First-principles data

MACE-MPA-0 (machine-learned potential) predicts that Sr2AlNbO6 (space group P4/mmm) has a V/N of 13 Å3/atom.

PET-OMAD-S (machine-learned potential) predicts that AgAlB₄C₄ (space group P2/m) (ε_[001] = -1%, uniaxial) has a V/N of 9 Å3/atom.

PET-OMat-S (machine-learned potential) gives LaNi₂B₂C (space group I4/mmm) a V/N of 12 Å3/atom.

MACE-MPA-0 (machine-learned potential) predicts that AlBSb₂ (space group P-4m2) has a V/N of 24 Å3/atom.

SevenNet-0 (machine-learned potential) predicts that Fe₅Ni₃ (space group Cmmm) has a V/N of 11 Å3/atom.

PBE predicts that Ba₂ZrTiO₆ (space group P4/mmm) (8 GPa) has a V/N of 14 Å3/atom.

PBEsol predicts that Ta₂NbWMo₂ (space group Cmm2) has a V/N of 16 Å3/atom.

PBE gives Cd2AlNbS6 (space group R3) (+0.75% biaxial strain in the (11-20) plane) a V/N of 22 Å3/atom.

MEAM (force field) gives MnFeCo3Ni3 (space group P-4m2) (at 3 GPa) a V/N of 11 Å3/atom.

PBEsol predicts that In4PNSb2 (space group Pmm2) has a V/N of 26 Å3/atom.

PET-OMat-S+D3(BJ) (machine-learned potential) gives VSnS4 (space group P3m1) (-1.5% biaxial strain in the (0001) plane) a V/N of 20 Å3/atom.

PBE predicts that GaAlN₂ (space group P3m1) has a V/N of 11 Å3/atom.

MACE-MPA-0 (machine-learned potential) predicts that Ge (space group P6₃/mmc) has a V/N of 20 Å3/atom. In the lab, Ge (Fd-3m) shows a volume of 22.64 Å³/atom (298 K, diffraction).

PBEsol predicts that Ti₂AuCuSi₄ (space group P-4m2) has a V/N of 14 Å3/atom.

GFN1-xTB (tight binding) predicts that PtS₂ (space group P-3m1) has a V/N of 16 Å3/atom. In the lab, it shows a volume of 18.26 Å³/atom (diffraction).

PET-MAD-S 1.6 (machine-learned potential) gives ScInAl₂O₆ (space group P-3m1) (3 GPa) a V/N of 10 Å3/atom.

r²SCAN gives TiNbN₂ (space group I4₁/amd) a V/N of 10 Å3/atom.

MACE-MPA-0+D3(BJ) (machine-learned potential) predicts that TiSi₂O₆ (space group C222) has a V/N of 16 Å3/atom.

rVV10 gives GeBi₃GaSe₇ (space group P3m1) a V/N of 27 Å3/atom.

optB88-vdW predicts that RhIrNiAl (space group R3m) has a V/N of 14 Å3/atom.

MACE-MPA-0 (machine-learned potential) gives Pb₂ZrTiO₆ (space group P4/mmm) a V/N of 14 Å3/atom.

MACE-MPA-0 (machine-learned potential) gives Pb2HfTiO6 (space group P4/mmm) (at 10 GPa) a V/N of 13 Å3/atom.

PBE predicts that Ag₂PbPBr (space group Cmmm) has a V/N of 26 Å3/atom.

PBEsol predicts that B1 SiC has a V/N of 8 Å3/atom. In the lab, SiC (R3m) shows a volume of 10.33 Å³/atom (diffraction).

rev-vdW-DF2 predicts that AlN (space group P6₃/mmc) (3 GPa) has a V/N of 14 Å3/atom. Experimentally, AlN (P63mc) at ambient pressure has a volume of 10.43 Å³/atom (diffraction).

MACE-MPA-0 (machine-learned potential) gives CuPt-ordered Ga₂PAs a V/N of 22 Å3/atom.

EAM (force field) predicts that Fe₅Pt₃Ni₄ (space group Pm) has a V/N of 12 Å3/atom.

LDA gives B1 PbTe a V/N of 32 Å3/atom. When it is measured, the volume is 33.73 Å³/atom (diffraction).

GFN1-xTB (tight binding) gives Sn2Ge3Si3 (space group Cm) a V/N of 25 Å3/atom.

PET-OMAD-S (machine-learned potential) gives In6Se7 (space group P21/m) (-1% uniaxial strain along [100]) a V/N of 25 Å3/atom. Experimentally, unstrained In6Se7 (P21) has a volume of 25.55 Å³/atom (diffraction).

MACE-MPA-0+D3(BJ) (machine-learned potential) predicts that BaCaTi₂O₆ (space group Fm-3m) has a V/N of 12 Å3/atom.

PBE predicts that Hf3NiSi4 (space group Pm) has a V/N of 16 Å3/atom.